First-principles data

Ge$_2$CO$_2$ in I-4m2, no. 119, point defect Ge$_\text{C}^{0}$, under -0.5% of biaxial strain in the (001) plane (on the ordered crystal's own axes), 25-atom cell, from the pure elements; PBE+D3(BJ); formation energy 3.2 eV
fcc nickel; r2SCAN meta-GGA; density of states within about 0.4 eV of the Fermi level 1.181 states/eV per atom; spin polarisation near the Fermi level -77.01 %; shear modulus (Hill average) 109.8 GPa; Young's modulus (Hill average) 282.2 GPa; elastic constant C11 313.8 GPa; elastic constant C12 171.8 GPa [experiment: shear modulus = 78 GPa (approximate value), Young's modulus = 207 GPa, C11 = 250 GPa (single crystal, 298 K, demagnetised), C12 = 155 GPa (single crystal, mean of published measurements)]
(0 0 1) FeB-type manganese monoboride surface in Pnma, no. 62, 6.1 Å film; vdW-DF-C09 (remark: doubtful: it includes the strain energy of another functional's geometry); surface energy 4.1 J/m2
antimony sulfide (Sb$_2$S$_3$) in Pnma, no. 62, freestanding sheet, 1 layer; PBE+D3(BJ); cleavage energy 0.6 J/m2
Pb3SSeTe in #107; GLLB-SC; electron effective mass 0.30 m_e
(1 0 0) HfCoNiSi$_2$ surface in I-4m2, no. 119, 3.7 Å film; vdW-DF-cx; density of states within about 0.2 eV of the Fermi level 0.603 states/eV per atom
HfZrTa$_2$Te$_8$ in P2/m, no. 10; PBE+D3(BJ); formation energy -0.6 eV/atom
D019 WCo$_3$; GGA-PBE; density of states within about 0.2 eV of the Fermi level 0.652 states/eV per atom; spin polarisation near the Fermi level -16.94 %; largest spin moment on one atom 0.392 μB
(0 0 1) ThRu$_2$B$_2$ surface in Fddd, no. 70, 10.0 Å film; r2SCAN+SOC; theoretical band gap 0.0 eV
(1 1 0) Ti$_2$CN surface in P4/mmm, no. 123, 6.4 Å film; GGA-PBE; work function 3.5 eV
ZrCl3 in P63/mcm, Hf substituting for Zr, 25% Hf; r2SCAN+D3(BJ); lattice constant a 6.334 Å; lattice constant c 5.993 Å; mean distance from the doped site to its 6 nearest neighbours 2.500 Å; change in volume per atom -0.570 %
NbWS$_2$Se$_2$ in P-6m2, no. 187, point defect S$_\text{Se}^{0}$, 24-atom cell, from the pure elements; rev-vdW-DF2; formation energy -0.7 eV
Hf$_4$TlSn$_2$ in Cmmm, no. 65; PET-OMat-S (machine-learned potential); formation energy 0.0 eV/atom
rhombohedral bismuth(III) selenide in R-3m, no. 166, freestanding sheet, 2 layers; DFT-LDA; electron affinity 5.4 eV
(10-10) C14 Laves phase KAu$_2$ surface in P6$_3$/mmc, no. 194, 10.0 Å film; GGA-PBE; work function 2.6 eV
Ga$_2$AlAsSb$_2$ in P3m1, no. 156; revPBE (remark: doubtful: it includes the strain energy of another functional's geometry); formation energy -0.2 eV/atom
Rh, (111) film, about 9 Å thick; SCAN; work function 5.1 eV
AgAuCu$_2$In$_8$ in P422, no. 89; GGA-PBEsol; volume 20 Å³/atom
1T-HfS2 in P-3m1; HSE06@PBE; theoretical band gap 1.8 eV [experiment: band gap = 1.96 eV]
MgZnO2 in Pmn21; GGA-PBEsol; lattice constant a 3.265 Å; lattice constant b 5.468 Å; lattice constant c 5.532 Å
(1 0 0) PtCuAl$_4$ surface in I422, no. 97, 9.1 Å film; PET-OMAD-S (machine-learned potential); surface energy 1.5 J/m2
HfWC in P3m1, no. 156; GGA-PBE; density of states within about 0.2 eV of the Fermi level 0.357 states/eV per atom; mean Fermi velocity 2.225 10⁵ m/s
Ga$_2$CS in R3m, no. 160, point defect S$_\text{C}^{0}$, 28-atom cell, from the pure elements; DFT-LDA (remark: doubtful: it includes the strain energy of another functional's geometry); formation energy -1.4 eV
palladium ditelluride (PdTe$_2$) in P-3m1, no. 164, (10-10)-oriented surface, 3.5 Å film; GGA-PBEsol; ionization potential 4.5 eV